First-principles data

We ran PET-OMat-S (machine-learned potential) on Nb₄P₅ [I4/m] (under biaxial strain of -0.5% in the (001) plane) and found that its volume per atom is 17.1 A^3/atom.
When LiLuS₂ [R-3m] (under biaxial strain of -1.5% in the (0001) plane) is calculated with HSE06, the volume per atom is 19.0 A^3/atom.
We ran HSE06 on ScPb₂TaO₆ [P2₁/c] and found that its volume per atom is 13.3 A^3/atom.
When PbAuBiSe3 [P21/m] is calculated with r²SCAN, the volume per atom is 27.9 A^3/atom.
When Zr₃Ni₄Ge₄ [Immm] is calculated with SevenNet-l3i5 (machine-learned potential), the volume per atom is 15.3 A^3/atom.
We ran PBEsol on Zn₃S₂Se [P6₃mc] (2 GPa) and found that its volume per atom is 19.7 A^3/atom.
When HfV₂N [P4/nmm] is calculated with r2SCAN-L, the volume per atom is 12.8 A^3/atom.
We ran HSE06 on CuAl2-type dichromium boride (+2% strain applied along the [001] axis) and found that its volume per atom is 9.1 A^3/atom. Experiment gives unstrained Cr2B (I4/mcm) a volume of 9.67 Å³/atom (diffraction).
When Zr₄N₂O₅ [I4cm] (under biaxial strain of -2% in the (110) plane) is calculated with MACE-MPA-0+D3(BJ) (machine-learned potential), the volume per atom is 11.9 A^3/atom.
We ran r²SCAN on Cr₇Ge [Pm-3] (under biaxial strain of -1% in the (111) plane) and found that its volume per atom is 11.5 A^3/atom.
When MgIrZn2O6 [R3] is calculated with MACE-MPA-0 (machine-learned potential), the volume per atom is 10.9 A^3/atom.
When HfTiSi [P4/nmm] is calculated with LDA, the volume per atom is 16.8 A^3/atom.
We ran r²SCAN on ordered BeGeP₀.₅Sb₀.₅As [C2] and found that its volume per atom is 20.5 A^3/atom.
We ran PET-OMat-S (machine-learned potential) on CsCrSe₂ [R-3m] and found that its volume per atom is 26.8 A^3/atom.
We ran GFN1-xTB (tight binding) on zirconium monosulfide (ZrS) [P4/nmm] (under biaxial strain of -1.5% in the (110) plane) and found that its volume per atom is 19.7 A^3/atom. As measured, unstrained ZrS (P4/nmm) has a volume of 19.88 Å³/atom (diffraction).
When Fe₃Al₂Si [P-3m1] is calculated with PET-OMat-S (machine-learned potential), the volume per atom is 11.3 A^3/atom.
We ran PBEsol on NbRu₅CoAl₅ [I-4m2] (3 GPa) and found that its volume per atom is 13.1 A^3/atom.
When demicheleite-(Cl) (bismuth sulfochloride) is calculated with r2SCAN+D3(BJ), the volume per atom is 25.7 A^3/atom. Experiment gives it a volume of 25.33 Å³/atom (diffraction).
When ZrSnPtSe6 [P3m1] is calculated with r2SCAN+D3(BJ), the volume per atom is 24.3 A^3/atom.
We ran PBEsol on Mn₃Pt [P-4m2] and found that its volume per atom is 12.6 A^3/atom. As measured, Mn3Pt (Pm-3m) has a volume of 14.08 Å³/atom (diffraction).
We ran rev-vdW-DF2 on AuCl3 [P21/c] and found that its volume per atom is 25.9 A^3/atom. Measurements on it find a volume of 26.81 Å³/atom (diffraction).
We ran MACE-MPA-0 (machine-learned potential) on A15 V₃Pd and found that its volume per atom is 13.8 A^3/atom. When it is measured, the volume is 14.07 Å³/atom (diffraction).
When Ir3Te4 [R-3m] (+1.6% biaxial strain in the (11-20) plane) is calculated with r²SCAN, the volume per atom is 24.3 A^3/atom.
We ran PET-OMat-S (machine-learned potential) on Zn3Al2S5Se [R3] and found that its volume per atom is 21.8 A^3/atom.
When palmierite-type strontium orthovanadate (under biaxial strain of +2% in the (10-10) plane) is calculated with HSE06, the volume per atom is 14.5 A^3/atom. Experiment gives unstrained Sr3V2O8 (R-3m) a volume of 14.10 Å³/atom (diffraction).
When chalcopyrite silver gallium sulfide is calculated with r²SCAN, the volume per atom is 21.5 A^3/atom. In experiments on it, the volume is 21.30 Å³/atom (diffraction).
When CoPdSi₂ [P4mm] is calculated with r²SCAN, the volume per atom is 12.6 A^3/atom.
We ran Stillinger-Weber (force field) on Cd₂Hg₃ZnS₆ [Cm] (4 GPa) and found that its volume per atom is 22.8 A^3/atom.
We ran PET-MAD-S 1.6 (machine-learned potential) on B₄NP₂As [P3m1] (7.5 GPa) and found that its volume per atom is 10.4 A^3/atom.
We ran PBEsol on Pd3Si4 [C2/m] (+2% biaxial strain in the (100) plane) and found that its volume per atom is 15.7 A^3/atom.
When Ag₂Al [Cmmm] (-1% strain applied along the [010] axis) is calculated with SevenNet-l3i5 (machine-learned potential), the volume per atom is 17.2 A^3/atom.
We ran LAK on ordered Cd₀.₂₅Zn₀.₇₅S₀.₇₅Se₀.₂₅ [Amm2] and found that its volume per atom is 22.6 A^3/atom.